First-principles data

| crystal | space group | case | expt. | method | remark | result |
|---|---|---|---|---|---|---|
| Rb2MoOCl5 | I4mm, #107 | - | - | HSE06 | - | computed E_g 2.66 eV |
| ZrTaAu8 | P4/m, #83 | - | - | PBEsol | - | volume per atom 17.4 A^3/atom |
| KTlRuF6 | F-43m, #216 | - | - | r2SCAN | - | E_form -2.29 eV per atom |
| TiNb2Si2 | P4/mbm, #127 | -2.25% biaxial strain in the (001) plane | - | optB86b-vdW | - | density of states within about 0.2 eV of the Fermi energy 0.288 states/eV per atom |
| Ba3AlO4F | I4/mcm, #140 | on the lattice of Sr3AlO4F | - | r2SCAN | - | mean nearest-neighbour distance 2.116 angstrom; Ba-site bond distance averaged over the first neighbor shell 2.689 angstrom |
| U3O8 | Cmcm | - | volume 15.27 Å³/atom (diffraction) | r2SCAN | - | volume per atom 15.4 A^3/atom |
| Ni2Cu3Ag3Al2 | Pm, #6 | - | - | MACE-MPA-0 (machine-learned potential) | - | E_form 0.08 eV per atom |
| Na4AlGaF10 | C2/m, #12 | - | - | CAM-B3LYP | - | computed E_g 11.32 eV |
| Rb2LaYO4 | P2/m, #10 | - | - | N12-SX | - | computed lowest direct bandgap 4.629 eV |
| ordered HgSe0.75S0.25 | P-1, #2 | - | - | PET-MAD-S 1.6+D3(BJ) (machine-learned potential) | - | E_form -0.25 eV per atom |
| Zr2BAs | Cmcm, #63 | - | - | rev-vdW-DF2 | - | density of states within about 0.2 eV of the Fermi energy 0.398 states/eV per atom |
| C26H10N4Se4 | P-1, #2 | - | - | HSE06+D3(BJ) | - | computed lowest direct bandgap 0.841 eV |
| niobium pentaiodide (NbI5) | P-1, #2 | at 4 GPa | NbI5 (phase not stated) at ambient pressure: band gap 1.0 eV | HSE06+D3(BJ) | - | computed E_g 0.90 eV |
| MnNiZn6 | I4/mmm, #139 | at 12 GPa | - | r2SCAN | - | reflectance (589 nm) 58.64 %; RI at 589 nm 1.992; k (589 nm) 3.211; RI at 193 nm 1.023; k (193 nm) 2.308 |
| CClN | Imm2, #44 | - | - | HSE03 | doubtful | effective mass of electrons 0.80 m0 |
| hexagonal dichromium nitride | - | at 16 GPa | Cr2N (hexagonal, P-31m) at ambient pressure: density 6.51 g/cm³ (theoretical); Cr2N (ε, hexagonal, P-31m) at ambient pressure: a = 4.8, c = 4.47 Å | r2SCAN | - | lattice parameter a 4.689 angstrom; lattice constant c 4.321 angstrom; crystallographic density D_x 7.146 g/cm3; mean nearest-neighbour distance 1.887 angstrom; minimum first-shell distance around N 1.880 angstrom; longest N–X distance (X = first-shell neighbor) 1.910 angstrom |
| CoNi3 | I4/mmm, #139 | - | - | HISS | - | computed E_g 0.00 eV |
| caesium hexafluorobromate (CsBrF6) | R-3m, #166 | - | - | HSE06 | doubtful: two programs disagree under PBEsol | lattice parameter a 5.863 angstrom |
| Mn2Pt3Au3 | Pmmm, #47 | - | - | r2SCAN | - | E_form -0.39 eV per atom |
| Ca2Cu2CoO2S2 | I4/mmm | - | - | PBEsol | doubtful: the average over energy may be far from the value at the Fermi level itself, and can even change the other way | density of states within about 0.2 eV of the Fermi energy 0.431 states/eV per atom |
| C5H11NO2 | P21/c, #14 | at 2 GPa | C5H11NO2 (P21/c) at ambient pressure: volume 8.79 Å³/atom (100 K, diffraction) | r²SCAN+D3(BJ) | - | volume per atom 7.3 A^3/atom |
| AgMnTe2 | R3m, #160 | - | - | LDA | not the ground state; doubtful | E_form 0.07 eV per atom |
| ZrSnSe2S2 | P-4, #81 | +2.4% biaxial strain in the (110) plane | - | PBEsol | - | volume per atom 29.8 A^3/atom |
| Fe7Cr6 | R-3m, #166 | - | - | PET-OMat-S (machine-learned potential) | - | shear modulus (VRH average) 92.23 GPa; Hill-averaged Young's modulus 218.6 GPa; elastic stiffness coefficient c11 258.9 GPa; elastic stiffness coefficient c12 58.30 GPa; elastic stiffness coefficient c13 42.33 GPa; elastic stiffness coefficient c33 240.1 GPa |
| Ba2TiTaO6 | Fm-3m | - | - | WC | - | density of states within about 0.2 eV of the Fermi energy 0.221 states/eV per atom |
| trirutile zinc tantalate | - | - | - | PBEsol | - | lattice parameter a 4.747 angstrom; lattice constant c 9.167 angstrom; crystallographic density D_x 8.414 g/cm3; mean nearest-neighbour distance 1.993 angstrom |
| Ir6CdAl5 | Cmmm, #65 | - | - | r2SCAN | - | crystallographic density D_x 13.87 g/cm3; mean nearest-neighbour distance 2.580 angstrom; lattice parameter a 4.280 angstrom; cell length b 12.86 angstrom; lattice constant c 6.092 angstrom; average of the 8 shortest interatomic distances from the Cd site 2.692 angstrom |
| Mo7Ru | Im-3m | - | - | HSE06 | - | computed E_g 0.00 eV |
| AgCu | P4/mmm | - | - | LAK | doubtful | avg. Fermi velocity v_F 12.60 10⁵ m/s |
| Cs4RbCuSb2 | R-3m, #166 | -1% uniaxial strain along [1-100] | - | HSE06 | - | lattice parameter a 6.445 angstrom; lattice constant c 29.70 angstrom; crystallographic density D_x 4.271 g/cm3; mean nearest-neighbour distance 3.356 angstrom; minimum first-shell distance around Sb 2.520 angstrom; longest Sb–X distance (X = first-shell neighbor) 2.520 angstrom |
| Ag4Al3 | I4mm | -1.2% biaxial strain in the (001) plane | - | EAM (force field) | - | volume per atom 16.7 A^3/atom |
| Sc4RhAg3 | P4/mmm, #123 | - | - | HSE06 | without LO-TO splitting | ω_max(Γ) 251 cm⁻¹ |